Calculations on BaAu2SiTe4 (I222, #23) with PBEsol yield a formation energy of -0.5 eV atom⁻¹.

Calculations on Ag2HgSiSe2Te2 (Fmm2) with LDA yield a formation energy of -0.1 eV atom⁻¹.

Calculations on ScPd2Au (P4/mmm, #123) with HSE06 yield a formation energy of -1.0 eV atom⁻¹.

Calculations on CoRh2Pt (I-4m2) with MS0 yield a formation energy of 0.0 eV atom⁻¹.

Calculations on V2AlC (R-3m) with PBEsol yield a formation energy of -0.5 eV atom⁻¹. As measured, V2AlC (P63/mmc) has a formation enthalpy of -188 kJ/mol (give or take 0.037, at 298 K, from a reaction's equilibrium temperature).

Calculations on Tl3VO4 (Imm2, #44) with LDA yield a formation energy of -1.7 eV atom⁻¹.

With HSE06, we obtain for LiY2Ag (P4/mmm) a formation energy of -0.1 eV atom⁻¹.

Calculations on Sn7S2Se2Te3 (C2/m, #12) with optB88-vdW yield a formation energy of -0.4 eV atom⁻¹.

With PBEsol, we obtain for NaScTe2 (P-3m1, #164) a formation energy of -1.2 eV atom⁻¹.

With r2SCAN, we obtain for Mo3SiGe5 (C2, #5) a formation energy of -0.1 eV atom⁻¹.

With optB86b-vdW, we obtain for MoWPt8 (P4/m) a formation energy of -0.3 eV atom⁻¹.

Calculations on SiGeS2Se2 (P21) with SCAN (remark: doubtful: it includes the strain energy of another functional's geometry) yield a formation energy of -0.5 eV atom⁻¹.